DFT results

Task: estimate the r²SCAN result for Ir3PtAl4 (Pmmm).
Answer: mean atomic volume 13.7 Å^3/atom

Q: What does GFN1-xTB (tight binding) give for tetragonal GaP (P4_2/mnm)?
A: The mean atomic volume is 23.7 Å^3/atom.
In experiments on GaP (F-43m), the volume is 20.24 Å³/atom (diffraction).

Q: What does PET-OMat-S (machine-learned potential) give for triclinic AgMnInSe3 (P1)?
A: The mean atomic volume is 27.7 Å^3/atom.

Task: estimate the HSE result for tetragonal Ti3Al5 (P4/mmm).
Answer: mean atomic volume 16.1 Å^3/atom

Task: estimate the GGA-PBEsol result for YNi4Ge (Cmmm).
Answer: mean atomic volume 13.5 Å^3/atom

Task: estimate the HSE06+D3 result for α-KrF2 (at a pressure of 8 GPa).
Answer: mean atomic volume 14.6 Å^3/atom

Q: What does PET-OMAD-S (machine-learned potential) give for rhombohedral Al7P4As3 (R3m)?
A: The mean atomic volume is 21.5 Å^3/atom.

Q: What does PET-OMat-S (machine-learned potential) give for rhombohedral Ti3Mg2 (R-3m)?
A: The mean atomic volume is 19.0 Å^3/atom.

Task: estimate the r²SCAN+D3(BJ)-ATM result for triclinic IBr3 (P-1) (at a pressure of 1 GPa).
Answer: mean atomic volume 32.7 Å^3/atom

Q: What does optB88-vdW give for trigonal Cu2Ga3 (P-3m1)?
A: The mean atomic volume is 16.2 Å^3/atom.

Q: What does PBEsol+U give for tetragonal Ti4Ni4In2SbAs (I-4)?
A: The mean atomic volume is 15.8 Å^3/atom.

Task: estimate the PET-OMat-S (machine-learned potential) result for Li2ScGaTe4 (I-4).
Answer: mean atomic volume 32.7 Å^3/atom